r2SCAN gives CaGe₂Ir₂ (I4/mmm, no. 139) a bulk modulus of 131 GPa.
r2SCAN+rVV10 gives Cd₂CuS₄Tl (Pmn2₁, no. 31) a bulk modulus of 65 GPa.
r2SCAN predicts that Cs₂Hf₁₂N₁₅ (C2/m, no. 12) has a bulk modulus of 145 GPa.
r2SCAN predicts that Cl₃FK₂Sn (Cc, no. 9) has a bulk modulus of 18 GPa.
r2SCAN+rVV10 gives N₆Pb₂Sc₅Zr₂ (P6₃/mmc, no. 194) a bulk modulus of 135 GPa.
PBEsol gives Ni₄SiYb (Cmmm, no. 65) a bulk modulus of 163 GPa.
r2SCAN+D4 gives NbSe₄Ti (P2/m, no. 10) a bulk modulus of 37 GPa.
r2SCAN predicts that L21 Co₂CrGe has a bulk modulus of 222 GPa.
r2SCAN+U predicts that orthorhombic Y2W3O12 (Pbcn) has a bulk modulus of 35 GPa.
r2SCAN+rVV10 gives Na3Li3Sb2 (P-4m2) a bulk modulus of 29 GPa.
r2SCAN gives ZrMoN2 (Pnma) a bulk modulus of 292 GPa.
PBEsol predicts that Al₇Ru₅Zn (I4mm, no. 107) has a bulk modulus of 183 GPa.
r2SCAN predicts that Mn2FeGaAl2 (C2/m) has a bulk modulus of 112 GPa.
r2SCAN+rVV10 gives CsMg₄P₃ (P4/mmm, no. 123) a bulk modulus of 35 GPa.
r2SCAN predicts that Nb₂Sc₃Si₃ (P6₃/mcm, no. 193) has a bulk modulus of 128 GPa.
LDA gives Pd₃Te₂ (R32, no. 155) a bulk modulus of 105 GPa.
r2SCAN gives GaPSZn (Pmn2₁, no. 31) a bulk modulus of 82 GPa.
r2SCAN predicts that Ga₂PtSc (Cmcm, no. 63) has a bulk modulus of 130 GPa.
r2SCAN+rVV10 predicts that Bi₂CaSr (P-6m2, no. 187) has a bulk modulus of 35 GPa.
r2SCAN gives MgMn₄N₅ (R-3m, no. 166) a bulk modulus of 204 GPa.
r2SCAN+U predicts that Cr₃MnO₆ (P2₁, no. 4) has a bulk modulus of 222 GPa.
r2SCAN gives KPt₆₃ (Fm-3m, no. 225) a bulk modulus of 249 GPa.
r2SCAN predicts that Ca2Rh2Sn (P4/mbm) has a bulk modulus of 83 GPa.
r2SCAN+U+rVV10 gives MoO₆PSi (C2/c, no. 15) a bulk modulus of 82 GPa.
r2SCAN predicts that Rb2TiO3 (Cmcm) has a bulk modulus of 39 GPa.
r2SCAN+U predicts that zinc chromite (Fd-3m, no. 227) has a bulk modulus of 199 GPa. As measured, it has a bulk modulus of 183.1 GPa (spinel).
r2SCAN gives Hf₂₉MnN₄₀ (Cm, no. 8) a bulk modulus of 195 GPa.
r2SCAN gives B₃N₇Na₁₂ (P1, no. 1) a bulk modulus of 39 GPa.
r2SCAN predicts that Ge₃KPd₅ (Cmcm, no. 63) has a bulk modulus of 96 GPa.
r2SCAN+U gives NaGdZn6Ni12O32 (Cm) a bulk modulus of 160 GPa.
r2SCAN+rVV10 gives AuInTe₂ (P-4m2, no. 115) a bulk modulus of 50 GPa.
r2SCAN gives Co₃ErSi₂ (Imma, no. 74) a bulk modulus of 188 GPa.